Computed values

Crystal	Space group	Case	Method	Calculated minimum direct energy gap [eV]	measured
4H-SiC	P63mc	relaxed from P63mc polymorph 2	DFT (PBEsol)	3.234	SiC (3C, F-43m): smallest direct gap 6.0 eV (298 K)
GeBi3SbS7	P3m1	-	rev-vdW-DF2	0.524	-
GeSi2	P-3m1	uniaxial ε_[1-100] = +2.4%, ε_⊥ = 0	GW (G₀W₀@PBE)	1.458	-
NbAlSr2O6	P4/mmm	uniaxial strain ∥ [100]: -0.75%	HSE06@PBE	3.075	-
SnS	-	2D slab	hybrid DFT (HSE06)	1.844	-
Rb2TaNbO6	P4/mmm	-	PBE0@PBE	4.338	-
RuSi	P213	at the lattice parameters of CoSi	LAK	0.414	-
4H-C	-	-	WC	5.277	C (Fd-3m): smallest direct gap 7.06 eV (extrapolated to 0 K, by spectroscopic ellipsometry, on type IIa diamond, or 7.14 eV by another analysis of the spectra)